First-principles data

* Rb$_{2}$LiAuH$_{6}$ (space group No. 139): PET-MAD-S 1.6 (machine-learned potential) (remark: without LO-TO splitting) highest phonon wavenumber at q = 0 (without LO–TO splitting) 2128 cm⁻¹
* SbGaO$_{2}$Se (space group No. 99), (001) plane strained biaxially by -0.75%: MS2 calculated E$_{g}$^dir 1.951 eV
* CuCrTe$_{2}$ (space group No. 166), under 6 GPa pressure: PBEsol+DMFT largest screened d-shell local moment in the paramagnetic phase 2.750 μ_B, maximum equal-time d-shell moment 3.089 μ_B
* Ba$_{2}$Si$_{3}$O$_{8}$ (space group No. 4): DFT (r2SCAN) mean atomic volume 15.7 Å³ per atom [experiment: volume = 15.67 Å³/atom (diffraction)]
* C6Cl2N2S4 (space group P21/c), at 6 GPa: HSE06+D3(BJ) (remark: doubtful) reciprocal of the direction-averaged inverse hole effective mass 1.226 m0
* Ta7VC4 (space group Pm): PET-MAD-S 1.6 (machine-learned potential) (remark: without LO-TO splitting) highest phonon wavenumber at q = 0 (without LO–TO splitting) 702 cm⁻¹
* Sc$_{3}$Ni$_{2}$Cu (space group No. 164), -2.4% equibiaxial strain in (0001), other strain components zero: hybrid DFT (HSE06) calculated VBM–CBM gap 0.00 eV
* In$_{2}$SeS (space group No. 11): r2SCAN+D3(BJ) (remark: doubtful) bulk modulus K 28 GPa
* HgHF (space group No. 129): SevenNet-l3i5 (machine-learned potential) (remark: without LO-TO splitting) highest phonon wavenumber at q = 0 (without LO–TO splitting) 634 cm⁻¹
* In$_{4}$GaN$_{5}$ (space group No. 82): DFT (r2SCAN) theoretical density 6.787 g/cm^3, average distance from each atom to its closest neighbor 2.057 Å, unit-cell edge length a 7.733 Å, unit-cell parameter c 4.902 Å, ⟨d$_{NN}$⟩ (N site, 4-fold coordination) 2.122 Å
* NaLi$_{2}$Rh$_{3}$S$_{6}$ (space group No. 148): DFT (PBEsol) conduction-band effective mass 0.38 m0
* CsCN$_{5}$O$_{2}$ (space group No. 9): SevenNet-0 (machine-learned potential) softest optical mode frequency at q = 0 (negative if unstable) 35.88 cm⁻¹